Compound	Space group	Method	Volume [A^3/atom]	experimental value
NiPS	P2₁3	DFT (PBE)	14.3	volume 14.16 Å³/atom (diffraction)
C49 HfSi2	Cmcm	r2SCAN meta-GGA	16.2	volume 16.23 Å³/atom (diffraction)
GeIrS	Pca2₁	r2SCAN+rVV10	16.4	-
MgBr₂	P3̄m1	r2SCAN+rVV10	26.5	-
LuN	Fm-3m	DFT (PBE)	13.5	volume 13.53 Å³/atom (diffraction)
tetragonal YOCl	-	r2SCAN+rVV10	16.7	volume 16.75 Å³/atom (diffraction)
Tm₃Cu₄Sn₄	C2/m	r2SCAN meta-GGA	19.9	volume 19.97 Å³/atom (diffraction)
K₂WO₄	C2/m	r2SCAN meta-GGA	18.3	volume 18.36 Å³/atom (diffraction)
EuFeF₆	R3̄	r2SCAN meta-GGA	16.4	-
YRhO₃	R3̄c	r2SCAN meta-GGA	11.4	-
ZrTiAs	I4/mmm	r2SCAN+rVV10	17.6	-
Bi2ZnTiO6	I4mm	r2SCAN+rVV10	13.1	-